| Formula | Space group | Theory | Remark | Result | observed |
|---|---|---|---|---|---|
| SrGaH₅ | Pnma, no. 62 | r²SCAN | - | E_form -0.30 eV/atom | - |
| ZrMo₂O₈ | C2/m, no. 12 | r²SCAN+rVV10 | - | frequency of the lowest-lying optic mode at the zone centre 81 cm^-1; highest zone-centre vibrational frequency including the LO shift 992 cm^-1; static dielectric constant perpendicular to the layers 13.14 | - |
| Lu24Cu7NbO48 | P1 | r²SCAN+U | the magnetic order is undecided | largest atomic magnetic moment 0.67 Bohr magnetons; magnetization 0.02 T; energy change from FM to the most stable non-FM ordering 0.0 meV per magnetic atom | - |
| ErTiGe | P4/nmm, no. 129 | r²SCAN | - | average volume per atom 20.5 Å³ per atom | volume 20.07 Å³/atom (diffraction) |